First-principles data

At the r2SCAN level, the (10-10) surface of Mn3Al9Si (P63/mmc) shows an electron work function of 4.5 eV.
At the r2SCAN level, PaSc3Ru3 (I4mm) shows a ρ_calc of 8.39 g/cm³, a decomposition energy (negative if stable) of 114 meV atom⁻¹, an atomisation energy per atom of 5.84 eV atom⁻¹ and a N(EF) of 0.61 per eV per atom.
According to r²SCAN+rVV10, a (041)-oriented Ca3Au2Bi2 surface (Cmmm) has an electron work function of 3.5 eV.
At the PBEsol level, Ni4Ga3Ge (R3) shows an average energy of a set of vacancies of 0.90 eV.
According to HSE06, Y2MgTe (Cmcm) has a calculated band gap of 0.0 eV.
At the HSE06, as a correction to r²SCAN+rVV10 level, a (110)-oriented CdZn3S4 surface (P-43m) shows an ionisation energy (IE) of the most stable crystal face calculated with HSE06 of 6.70 eV and a HSE06 electron affinity of 3.67 eV.
At the HSE06 level, TmAgTe2 (P3m1) (remark: 4f levels left out) shows a calculated minimum direct energy gap of 2.54 eV.
According to r2SCAN, AgAuS (P2_1/m) has a ΔHf of -0.1 eV atom⁻¹.
According to r2SCAN, a (0001)-oriented Rh4C surface (R-3m) has an electron work function of 5.7 eV.
At the r2SCAN level, Ba4LaO5 (R-3m) shows a calculated band gap of 0.0 eV.
At the G₀W₀@r²SCAN, before the exciton level, wolframite-type ScNbO4 (P2/c) shows a calculated G₀W₀ quasiparticle gap (excitonic effects neglected) of 5.57 eV.
According to r2SCAN, Zr6AlTe2 (P-62m) has a magnetic moment per atom of 0.0 μB per atom.
According to r2SCAN, SrCd (Pm-3m) (remark: another defect is cheaper) has a lowest antisite pair formation energy of 2.15 eV.
At the a hybrid's calculation of manganese's light (HSE06 ΔSCF on r²SCAN+U's structure, scaled to measurement) level, cation-ordered wurtzite Zn3WN4 shows a Mn²⁺ emission energy of 2.069 eV.
According to r²SCAN+rVV10, Mg4CdTe5 (I-4) has a ρ_calc of 4.19 g/cm³, a decomposition energy (negative if stable) of 2 meV atom⁻¹ and an atomisation energy per atom of 3.04 eV atom⁻¹.
At the r2SCAN level, a (210)-oriented CaZn11 surface (I4_1/amd) shows an electron work function of 4.1 eV.
According to r2SCAN, CdTi3N2 (P6_3/mmc) has a bulk modulus B of 166 GPa.
According to an optimally tuned hybrid (PBE-based), Cu2HgSiSeS3 (Cm) has a tuned short-range Fock exchange fraction α of 27.0 % and a second central moment of the Wannier function used in the tuning procedure of 0.68 Å².
According to r2SCAN, ZrNbB2 (Amm2) has a modulus of rigidity (G) of 172 GPa and a modulus of elasticity of 410 GPa.
At the r²SCAN+rVV10 level, AcSnSe3 (P21/c) shows a magnetic moment per atom of 0.0 μB per atom.
According to the study of doping limits (r²SCAN+rVV10, against HSE06's band edges), ZnBe3Te4 (P-43m) has an E_CBM − E_pin for n-type doping of 0.81 eV and an EF − EV at the p-type doping limit of -0.82 eV.
At the r²SCAN+rVV10 level, BaAu2GeSe4 (I222) shows a ρ_calc of 6.94 g/cm³, a decomposition energy (negative if stable) of 12 meV atom⁻¹ and an atomisation energy per atom of 3.86 eV atom⁻¹.
According to r²SCAN+rVV10, Nb2PdSn (Immm) has a ΔHf of -0.3 eV atom⁻¹.
According to a learned potential, on slabs that it relaxed and DFT didn't, Yb2Te5O13 (P-1) has an area-weighted surface energy of the Wulff shape (MLIP-relaxed slabs, no DFT relaxation) of 0.51 J m-2, a relative area of the predominant {hkl} family on the equilibrium crystal shape (ECS), from MLIP-optimized slabs without DFT reoptimization of 37 %, a flatness of the Wulff construction from slabs optimized with a machine-learned interatomic potential and not with DFT of 1.56, an elongation of the Wulff construction from slabs optimized with a machine learning interatomic potential but not with DFT of 1.25 and a sphericity Ψ of the Wulff construction from slabs optimized with a machine-learned interatomic potential and not with DFT of 0.85.